Measurements on unstrained ZnS (phase not stated) find a static permittivity of 8.32 (298 K, component 11, clamped, at 10 kHz).
Q: What does DFT (r2SCAN) give for 15R-ZnS (+0.8% biaxial strain parallel to (0001))?
A: The static dielectric constant ε0 is 8.6.

Q: What does DFT-LDA give for LiYTeSe (R3m)?
A: The static dielectric constant ε0 is 19.3.

Task: estimate the DFT (r2SCAN) result for monoclinic AgCNS (strained +4.5% in shear between [010] and [100]) (remark: doubtful: it relaxed to a cell whose proportions differ from the given one's by over 8%).
Answer: static dielectric constant ε0 10.7

Experimentally, unstrained YVO4 (I41/amd) has a static permittivity of 11.03 (polycrystal, microwave TE01δ resonator).
Task: estimate the DFT (PBEsol) result for scheelite-type YVO₄ (ε_[001] = +2%, uniaxial).
Answer: static dielectric constant ε0 16.7

Task: estimate the DFT (PBEsol) result for Sr2ZrTiO6 (C2/m) (-1.6% biaxial strain in the (001) plane).
Answer: static dielectric constant ε0 62.0

Task: estimate the DFT-LDA result for Al2In2P3Sb (Pmm2) (remark: doubtful).
Answer: static dielectric constant ε0 13.3

When La2Hf2O7 (pyrochlore, Fd-3m) is measured, the static permittivity is 22 (298 K, approximate, 25 nm epitaxial film on Si(001), high frequency, C-V accumulation capacitance).
Q: What does DFT (PBEsol) give for La2Hf2O7 (Fd-3m) (on the lattice of Lu2Hf2O7)?
A: The static dielectric constant ε0 is 18.6.

Task: estimate the DFT (PBEsol) result for HfGeSi₂O₈ (Immm).
Answer: static dielectric constant ε0 25.1